Simulation summary

Al4 Ba1 O8 Sr1 (Imm2, No. 44) / r2SCAN / ε$_{∞}$: 2.87 / ionic contribution to the dielectric constant: 6.94 / refractive index (RI): 1.69 / birefringence Δn: 0.017 / below-bandgap Fresnel reflectance: 0.066 / high-frequency polarizability α$_{∞}$: 17.7 Å³ per formula unit
RbGdW2O8 (C2/c) / r2SCAN and HSE06 / ε$_{∞}$: 3.91 / ionic contribution to the dielectric constant: 8.57 / refractive index (RI): 1.98 / birefringence Δn: 0.052 / below-bandgap Fresnel reflectance: 0.108 / high-frequency polarizability α$_{∞}$: 19.2 Å³ per formula unit
BaLaAuSe2S (Cmcm) / r2SCAN and r2SCAN+rVV10 / ε$_{∞}$: 7.05 / refractive index (RI): 2.66 / birefringence Δn: 0.163 / below-bandgap Fresnel reflectance: 0.205 / high-frequency polarizability α$_{∞}$: 25.9 Å³ per formula unit / maximum polar-mode LO frequency ω$_{LO}$: 261 cm⁻¹
melilite-type Y$_{2}$Be$_{2}$SiO$_{7}$ / r2SCAN / ε$_{∞}$: 3.39 / ionic contribution to the dielectric constant: 7.35 / refractive index (RI): 1.84 / birefringence Δn: 0.037 / below-bandgap Fresnel reflectance: 0.088 / high-frequency polarizability α$_{∞}$: 13.3 Å³ per formula unit
Cr5 O12 (Pbcn, No. 60) / r2SCAN+U and HSE06 / ε$_{∞}$: 4.71 / ionic contribution to the dielectric constant: 3.74 / refractive index (RI): 2.17 / birefringence Δn: 0.027 / below-bandgap Fresnel reflectance: 0.136 / high-frequency polarizability α$_{∞}$: 26.7 Å³ per formula unit
H4 N2 Sr1 (I4$_{1}$/amd, No. 141) / HSE06 / ε$_{∞}$: 2.57 / refractive index (RI): 1.60 / birefringence Δn: 0.009 / below-bandgap Fresnel reflectance: 0.054 / high-frequency polarizability α$_{∞}$: 6.77 Å³ per formula unit
Ca4AsNTe (Cmcm) / HSE06 / ε$_{∞}$: 6.73 / refractive index (RI): 2.59 / birefringence Δn: 0.081 / below-bandgap Fresnel reflectance: 0.197 / high-frequency polarizability α$_{∞}$: 26.7 Å³ per formula unit
GaAlP2S8 (P222) / r2SCAN and r2SCAN+rVV10 / ε$_{∞}$: 3.97 / ionic contribution to the dielectric constant: 1.22 / refractive index (RI): 1.99 / birefringence Δn: 0.158 / below-bandgap Fresnel reflectance: 0.110 / high-frequency polarizability α$_{∞}$: 35.9 Å³ per formula unit
cubic BaSi$_{2}$ / HSE06 / ε$_{∞}$: 20.1 / refractive index (RI): 4.48 / birefringence Δn: 0.000 / below-bandgap Fresnel reflectance: 0.403 / high-frequency polarizability α$_{∞}$: 15.8 Å³ per formula unit
B2 Ba2 O6 Zn1 (R$\bar{3}$m, No. 166) / r2SCAN / ε$_{∞}$: 3.46 / ionic contribution to the dielectric constant: 9.68 / refractive index (RI): 1.86 / birefringence Δn: 0.124 / below-bandgap Fresnel reflectance: 0.090 / high-frequency polarizability α$_{∞}$: 14.8 Å³ per formula unit
Al1 As1 / r2SCAN / ε$_{∞}$: 8.21 / ionic contribution to the dielectric constant: 2.00 / refractive index (RI): 2.87 / birefringence Δn: 0.000 / below-bandgap Fresnel reflectance: 0.233 / high-frequency polarizability α$_{∞}$: 7.72 Å³ per formula unit; vs measured: electronic permittivity = 8.16, refractive index = 3.2 (300 K)
F6 Ga3 O6 Rb1 Se2 (P6$_{3}$mc, No. 186) / r2SCAN / ε$_{∞}$: 2.57 / ionic contribution to the dielectric constant: 5.69 / refractive index (RI): 1.60 / birefringence Δn: 0.061 / below-bandgap Fresnel reflectance: 0.054 / high-frequency polarizability α$_{∞}$: 21.5 Å³ per formula unit
DySI (Pmmn) / HSE06 / ε$_{∞}$: 4.42 / refractive index (RI): 2.10 / birefringence Δn: 0.203 / below-bandgap Fresnel reflectance: 0.126 / high-frequency polarizability α$_{∞}$: 12.9 Å³ per formula unit
F4 Mg1 Sn1 (C2/c, No. 15) / HSE06 / ε$_{∞}$: 2.75 / refractive index (RI): 1.66 / birefringence Δn: 0.072 / below-bandgap Fresnel reflectance: 0.061 / high-frequency polarizability α$_{∞}$: 7.32 Å³ per formula unit
As2 Co1 O7 Sr1 (P2$_{1}$/c, No. 14) / HSE06 / ε$_{∞}$: 3.00 / refractive index (RI): 1.73 / birefringence Δn: 0.015 / below-bandgap Fresnel reflectance: 0.072 / high-frequency polarizability α$_{∞}$: 14.5 Å³ per formula unit
Nb4 O15 Sr5 (P$\bar{3}$c1, No. 165) / HSE06 / ε$_{∞}$: 4.24 / refractive index (RI): 2.06 / birefringence Δn: 0.127 / below-bandgap Fresnel reflectance: 0.120 / high-frequency polarizability α$_{∞}$: 39.6 Å³ per formula unit
Cu2ScGaO4 (P-3m1) / HSE06 / ε$_{∞}$: 4.72 / refractive index (RI): 2.17 / birefringence Δn: 0.202 / below-bandgap Fresnel reflectance: 0.137 / high-frequency polarizability α$_{∞}$: 12.5 Å³ per formula unit
ZnBeS2 (Pmn21) / r2SCAN / ε$_{∞}$: 5.22 / ionic contribution to the dielectric constant: 2.76 / refractive index (RI): 2.28 / birefringence Δn: 0.035 / below-bandgap Fresnel reflectance: 0.153 / high-frequency polarizability α$_{∞}$: 9.40 Å³ per formula unit
In1 Mg2 Mo1 O6 (P1, No. 1) / HSE06 / ε$_{∞}$: 4.38 / refractive index (RI): 2.09 / birefringence Δn: 0.037 / below-bandgap Fresnel reflectance: 0.125 / high-frequency polarizability α$_{∞}$: 14.1 Å³ per formula unit
Ca2 N4 Sr1 W1 (Pbca, No. 61) / HSE06 / ε$_{∞}$: 4.65 / refractive index (RI): 2.16 / birefringence Δn: 0.040 / below-bandgap Fresnel reflectance: 0.134 / high-frequency polarizability α$_{∞}$: 17.5 Å³ per formula unit
Mn1 O6 Sb1 V1 (Pbcn, No. 60) / HSE06 / ε$_{∞}$: 4.99 / refractive index (RI): 2.23 / birefringence Δn: 0.166 / below-bandgap Fresnel reflectance: 0.146 / high-frequency polarizability α$_{∞}$: 13.5 Å³ per formula unit
As1 Be1 P1 Sn1 (I2$_{1}$2$_{1}$2$_{1}$, No. 24) / HSE06 / ε$_{∞}$: 10.2 / refractive index (RI): 3.19 / birefringence Δn: 0.099 / below-bandgap Fresnel reflectance: 0.273 / high-frequency polarizability α$_{∞}$: 15.1 Å³ per formula unit
Ca2 Ir1 O6 Zn1 (C2/m, No. 12) / r2SCAN and HSE06 / ε$_{∞}$: 5.82 / ionic contribution to the dielectric constant: 21.5 / refractive index (RI): 2.41 / birefringence Δn: 0.059 / below-bandgap Fresnel reflectance: 0.171 / high-frequency polarizability α$_{∞}$: 17.1 Å³ per formula unit
Mo2 Na2 O11 Se2 (C2/c, No. 15) / HSE06 / ε$_{∞}$: 3.52 / refractive index (RI): 1.88 / birefringence Δn: 0.237 / below-bandgap Fresnel reflectance: 0.093 / high-frequency polarizability α$_{∞}$: 25.0 Å³ per formula unit